Computed values

A film with its surfaces parallel to the (001) planes of potassium fluoride (about 14 Å thick) was studied in HSE06@PBE, where its theoretical Eg^dir equals 7.112 eV. the monoclinic BiSb3S2Te4(010) surface [#8] (4.2 Å film) was studied in GGA-PBE, where its theoretical Eg^dir equals 1.574 eV. An isolated sheet of rhombohedral WSeTe [#160] (2 layers) was studied in PBE+D3(BJ), where its theoretical Eg^dir equals 0.835 eV. Within HSE06@PBE, the (110) surface of zinc-blende ZnS [F-43m] (3.9 Å film) is found to have a theoretical Eg^dir of 3.939 eV. In experiments on bulk ZnS (zinc-blende, F-43m), the band gap is 3.67 eV (298 K, direct, optical absorption). The (11-20) surface of PbMgSSe [R3m] (6.0 Å film) was studied in HSE06@PBE, where its theoretical Eg^dir equals 1.502 eV. Within LAK, the rhombohedral SnSiGe2(11-20) surface [#160] (4.2 Å film, hydrogen-capped) is found to have a theoretical Eg^dir of 2.432 eV. the trigonal Mg2SnS3(10-10) surface [#164] (9.8 Å film) was studied in r2SCAN meta-GGA, where its theoretical Eg^dir equals 1.345 eV. the beta-cristobalite silicon(IV) oxide(110) surface [#122] (10.7 Å film) was studied in r2SCAN meta-GGA, where its theoretical Eg^dir equals 4.251 eV. When bulk SiO2 (P42/mnm) is measured, the optical gap is 8.75 eV (single crystal, 290 K, optical absorption threshold).